Computed values

orthorhombic Ni2Pt9Cu3W2 [No. 42] was studied in PBEsol, where its formation enthalpy equals -0.14 eV per atom.
A neutral Sb-on-Sr antisite in Sr2PdPt3Sb4 [P-4m2] (30-atom cell, from the pure elements) was studied in TM (remark: doubtful: it includes the strain energy of another functional's geometry), where its formation energy E_f equals 2.61 eV.
Within r2SCAN, a neutral Cu vacancy (VCu) (site 3 of 3) in tetragonal SnGa3Cu4Sr2 [No. 115] (cell size N_atoms = 30) is found to have a D(E) averaged from about 0.4 eV below to about 0.4 eV above EF of 0.439 states/eV per atom.
Within r2SCAN+SOC, K incorporated on the Ca sublattice (KCa) in tetragonal Ru2CaP2 [No. 139] (1-in-5 replacement) is found to have a substitution energy E_sub of 1.97 eV.
The (1 0 0) surface plane of monoclinic strontium orthovanadate (Sr3V2O8) [No. 5] (d_slab = 13.1 Å) was studied in r2SCAN, where its conduction band minimum below the vacuum level equals 2.45 eV.
A (10-10)-oriented slab of Na3Ba3As2Bi (slab thickness of about 7 Å, indexed in the ordered cell, Ba atoms nearest the surface replaced with Sr) was studied in HLE17, where its conduction band minimum below the vacuum level equals 2.45 eV.
Ag incorporated on the Pd sublattice (AgPd) (site 3 of 3) in monoclinic Pd8SbP2 [No. 12] (with 12.5% silver) was studied in HSE06, where its D(E) averaged from about 0.4 eV below to about 0.4 eV above EF equals 0.282 states/eV per atom.
Within HSE12, an ultrathin sheet of monoclinic ordered InSe0.75S0.25 [No. 6] (N = 2 layers) (remark: doubtful) is found to have a conduction band minimum below the vacuum level of 4.15 eV.
A neutral Al interstitial in InGa2AlSb4 [P-42m] (32-atom cell, from the pure elements) was studied in r2SCAN, where its formation energy E_f equals 2.55 eV.
Within SevenNet-0+D3(BJ) (machine-learned potential), an ultrathin sheet of monoclinic ordered Mg0.5Cd0.5I2 [No. 10] (N = 2 layers) is found to have a cleavage energy Ecl of 0.21 J m-2.
Within PBEsol, orthorhombic trititanium aluminide (Ti3Al) [No. 59] is found to have a formation enthalpy of -0.27 eV per atom. In experiments on Ti3Al (P63/mmc), the formation enthalpy is -100 kJ/mol.
Within HSE03, the (1 0 1) surface plane of tetragonal PdRh4Ta5 [No. 123] (d_slab = 11.2 Å) is found to have a theoretical band gap Eg of 0.00 eV.
Within r2SCAN, As incorporated on the Se sublattice (AsSe) (6-fold site) in orthorhombic Cu4BaSe3 [No. 63] (1-in-12 replacement) is found to have a theoretical energy separation between the highest filled and lowest empty states of 0.000 eV.
The (11-20) surface plane of trigonal InB3N4 [No. 156] (d_slab = 4.1 Å) was studied in HSE12s (remark: doubtful: this k-mesh is coarse for a metal), where its ionization energy equals 5.63 eV.
Within HISS, the (1 1 0) surface plane of cubic MnRbFrF6 [No. 216] (d_slab = 6.3 Å) is found to have an ionization energy of 10.21 eV.
P substituting for Ge (next to 4 Ge) in GeSi2 [P-3m1] (1 in 16) was studied in HSE06, where its theoretical maximum gap around the Fermi energy equals 0.545 eV and its theoretical energy separation between the highest filled and lowest empty states equals 0.000 eV.
Within r2SCAN, monoclinic Sn2CdPbSe4 [No. 12] is found to have an electron effective mass of 0.18 m_0.
Within r2SCAN, Ag incorporated on the Pt sublattice (AgPt) in CoPtO2 delafossite (1-in-7 replacement) (remark: doubtful: the average over energy may be far from the value at the Fermi level itself, and can even change the other way) is found to have a D(E) averaged from about 0.4 eV below to about 0.4 eV above EF of 0.146 states/eV per atom.
Within HSE06, the (100) surface of YbAu3 [Pmmn] (4.9 Å film) is found to have a theoretical band gap Eg of 0.00 eV.
Within HISS, the (110) surface of Rh4PtGa5 [P4/mmm] (8.3 Å film) is found to have a theoretical band gap Eg of 0.00 eV.
Within PBEsol, monoclinic ordered ScTe0.125Se0.875 [No. 12] is found to have a formation enthalpy of -1.62 eV per atom.
Within r2SCAN, rhombohedral In4SnMgSe8 [No. 160] is found to have a cell parameter a of 8.173 Å and a unit-cell parameter c of 19.81 Å.
Within r2SCAN, vanadium incorporated on the Ta sublattice in hexagonal WTaSSe3 [No. 187] (1-in-6 replacement) is found to have a D(E) averaged from about 0.4 eV below to about 0.4 eV above EF of 0.236 states/eV per atom, a DOS spin polarization near EF of -25.38 %, a cell spin magnetic moment of 4.878 Bohr magnetons and a maximum spin magnetic moment on a single atom of 1.578 Bohr magnetons.
A neutral O vacancy (VO) (2-fold site) in monoclinic Cu2MnO5 [No. 12] (cell size N_atoms = 32) was studied in PBEsol+DMFT, where its largest local d moment surviving at long times in the paramagnet equals 2.899 Bohr magnetons and its maximum short-time (τ = 0) d-shell moment equals 3.151 Bohr magnetons.
A neutral Sn-on-Ge antisite (SnGe) in tetragonal ordered RuGe0.5Sn0.5 [No. 123] (cell size N_atoms = 32) was studied in optB88-vdW, where its D(E) averaged from about 0.4 eV below to about 0.4 eV above EF equals 0.334 states/eV per atom.
orthorhombic Ni2LaSbN [No. 63] was studied in HSE03, where its theoretical band gap Eg equals 0.00 eV.
Within PET-OMat-S (machine-learned potential), Cd incorporated on the Al sublattice (CdAl) (site 1 of 2) in monoclinic AlGa3N3As [No. 8] (1-in-4 replacement) is found to have a substitution energy E_sub of 2.66 eV.
Within PBEsol+DMFT, Sn incorporated on the Ga sublattice (Sn_Ga) in tetragonal GaV2Ta [No. 123] (with 25% tin) is found to have a largest local d moment surviving at long times in the paramagnet of 0.276 Bohr magnetons and a maximum short-time (τ = 0) d-shell moment of 1.931 Bohr magnetons.
The (11-20) surface plane of hexagonal GaZnTa4C2 [No. 187] (d_slab = 6.2 Å) was studied in r2SCAN+SOC, where its D(E) averaged from about 0.2 eV below to about 0.2 eV above EF equals 0.559 states/eV per atom.
orthorhombic SnHfO4 [No. 30] was studied in r2SCAN, where its ΔH_mix relative to SnO2 (Pbcn) and HfO2 (Pbcn) equals 13.97 meV atom⁻¹.
Zn incorporated on the Au sublattice (ZnAu) (site 2 of 4) in tetragonal Au9PdPt2 [No. 123] (1-in-18 replacement) was studied in PBEsol, where its substitution energy E_sub equals -1.08 eV.
Within MACE-MPA-0 (machine-learned potential), the (101) surface of scheelite-type ScVO4 [I41/a] (8.8 Å film) is found to have a γ_surf of 0.62 J m-2.